We ran PBEsol on MoSbF₆ (#147) (remark: not the ground state; doubtful: the cells may be in different spin or electronic states, so their differences needn't come from the stated change) and found that its magnetic moment is 0.29 μB/atom.
We ran CHGNet 0.3.0 (machine-learned potential) on Ni3Fe (I4/mmm) and found that its bulk elastic modulus is 124 GPa.
When La₂PdPtGe₂N₂ (#115) (-0.8% uniaxial strain along [110]) is calculated with PBEsol, the mean density of states in a window of roughly ±0.2 eV centred on EF is 0.378 states/eV per atom, the E(ε) − E(0) is 0.503 meV/atom and the applied uniaxial stress (σ > 0 for tension) is -1.248 GPa.
We ran MACE-MPA-0 (machine-learned potential) on Ti₂TaNbRu₂Al₁₀ (#139) (remark: doubtful: this method may have relaxed the cell to another structure than the given one) and found that its bulk elastic modulus is 156 GPa.
When In3Al2P3As2 (R3m) (-1.2% biaxial strain in the (0001) plane) is calculated with HSE06, the calculated bandgap is 1.53 eV.
When GeSiO4 (I41md) is calculated with PET-OMAD-S (machine-learned potential), the volume is 8.6 Å^3/atom.
When PbCu₃InS₄ (#40) is calculated with PBEsol, the formation energy per atom is -0.36 eV per atom.
When La₂InO₂ (#139) (-0.8% biaxial strain in the (001) plane) is calculated with PBEsol (remark: doubtful: the average over energy may be far from the value at the Fermi level itself, and can even change the other way), the mean density of states in a window of roughly ±0.2 eV centred on EF is 0.981 states/eV per atom.
When HfTa (#221) (-2.25% biaxial strain in the (001) plane, other dimensions held) is calculated with r2SCAN, the mean density of states in a window of roughly ±0.2 eV centred on EF is 1.707 states/eV per atom, the mean magnitude of the group velocity on the Fermi surface is 4.560 10⁵ m/s, the E(ε) − E(0) is 18.17 meV/atom and the mean biaxial stress (tension positive) is -7.029 GPa.
When Y4SeTe5 (C2/m) (+1.2% biaxial strain in the (010) plane) is calculated with MACE-MPA-0 (machine-learned potential), the volume is 35.1 Å^3/atom.
We ran MACE-MPA-0 (machine-learned potential) on BaZn₂Si (#160) and found that its formation energy per atom is -0.19 eV per atom.
We ran r2SCAN on Na2SnF6 (P-31m) and found that its volume is 13.4 Å^3/atom.
We ran PBEsol on CaTiPt₆ (#123) and found that its formation energy per atom is -0.76 eV per atom.
When cesium hydrogen difluoride (#194) is calculated with PBEsol, the frequency of the lowest Γ-point optical mode (negative values denote imaginary frequencies) is 11.37 cm-1, the average high-frequency dielectric constant is 1.861, the mean long-wavelength refractive index is 1.364 and the birefringence (ne − no) is 0.022.
When LiCrSe₂ (#166) is calculated with HSE06, the maximum site-projected spin moment is 3.158 μ_B.
We ran AM05 on SrCu₂O₂ (#141) (+2% biaxial strain in the (001) plane, other dimensions held) and found that its calculated direct band gap is 1.724 eV. When unstrained SrCu2O2 (I41/amd) is measured, the band gap is 3.3 eV.
When Hf₃Ta₃Si₄ (#38) (-1% uniaxial strain along [100]) is calculated with OFR2, the mean density of states in a window of roughly ±0.2 eV centred on EF is 0.296 states/eV per atom.
We ran r2SCAN+D3(BJ)-ATM on C₆H₄S₄ (#14) and found that its volume is 13.7 Å^3/atom. In experiments on it, the volume is 13.96 Å³/atom (150 K, diffraction).
We ran HSE06 on AgAuCu₃In (#156) and found that its mean density of states in a window of roughly ±0.4 eV centred on EF is 0.242 states/eV per atom.
When Sn₉Si₇ (#156) (-1.5% biaxial strain in the (0001) plane) is calculated with HSE06, the mean density of states in a window of roughly ±0.4 eV centred on EF is 0.121 states/eV per atom.
We ran rev-vdW-DF2 on InAlS₂Se (#36) and found that its hole effective mass (harmonic mean over directions) is 0.795 mₑ, its shear modulus (VRH average) is 19.25 GPa, its aggregate Young's modulus Y (VRH) is 49.01 GPa and its Poisson's ratio νH in the Hill approximation is 0.273.
We ran MACE-MPA-0 (machine-learned potential) on YRh₂GaGe (#129) and found that its frequency of the lowest Γ-point optical mode (negative values denote imaginary frequencies) is 50.07 cm-1.
We ran PBE0@PBE on SrAl₂ZrO₆ (#155) (on the lattice of BaAl2ZrO6) and found that its calculated bandgap is 6.03 eV.
When CuS2C2O6F6 (P-1) (-1% uniaxial strain along [010]) is calculated with r2SCAN+D3(BJ), the volume is 12.2 Å^3/atom. In experiments on unstrained CuS2C2O6F6 (P-1), the volume is 13.02 Å³/atom (diffraction).